CaAs in Fm3̄m / PET-MAD-S 1.6 (machine-learned potential) / average volume per atom 27.0 Å3/atom [experiment: CaAs (P-62m): volume 26.39 Å³/atom (diffraction)]